DFT results

CrRu4NbN6 in P-3m1 / LAK / net moment: 0.1 μB per atom
HfTe2 in P6_3/mmc / rev-vdW-DF2 / volume: 30 Å³ per atom
Sr2RuNbO6 in P4/mmm / DFT-PBE / lattice constant a: 4.027 Å / lattice constant c: 7.960 Å / density: 5.983 g/cm³ / mean distance to the nearest neighbour: 2.134 Å
CSi3 in P3m1 / DFT-r2SCAN / density: 2.717 g/cm³ / mean distance to the nearest neighbour: 2.026 Å / lattice constant a: 3.404 Å / lattice constant c: 5.864 Å / mean distance from the C site to its 4 nearest neighbours: 2.010 Å
Sc2InN3 in Immm / DFT-PBE / mean electron mass: 0.42 electron masses
FePSe3 in R-3, -1.5% biaxial strain in the (0001) plane / PBE+D3(BJ) (remark: doubtful) / volume: 19 Å³ per atom [observed: unstrained FePSe3 (R3): volume = 22.43 Å³/atom (diffraction)]
Br2Cr2IP in Pmm2, antiferromagnetic order between adjacent (110) planes / DFT (LDA) / density of states within about 0.4 eV of the Fermi level: 0.597 states/eV per atom / largest spin moment on one atom: 2.790 μB
Co2FeNi in P4/mmm / EAM (force field) / shear modulus (Hill average): 57.16 GPa / Young's modulus (Hill average): 153.3 GPa / elastic constant C11: 192.1 GPa / elastic constant C12: 144.9 GPa / elastic constant C13: 146.8 GPa / elastic constant C33: 190.2 GPa
Mg2O4S in P2/c / SevenNet-l3i5 (machine-learned potential) / lowest optical phonon at the zone centre (negative if imaginary): 71.16 cm⁻¹
Pb3S2Se in I4/mmm, (001) plane strained biaxially by +1% / DFT-PBEsol / lattice constant a: 4.267 Å / lattice constant c: 17.87 Å / density: 7.804 g/cm³ / mean distance to the nearest neighbour: 2.946 Å / shortest distance from Se to its first shell of neighbours: 3.018 Å / longest distance from Se to its first shell of neighbours: 3.037 Å
As2B4PSb in P-42m / DFT-PBE / transverse speed of sound in a polycrystal: 4.835 km/s / elastic Debye temperature: 649.5 K
TiTaAl2 in Pmmm, at 3 GPa / DFT-PBEsol / density of states within about 0.2 eV of the Fermi level: 0.641 states/eV per atom / mean Fermi velocity: 4.155 10⁵ m/s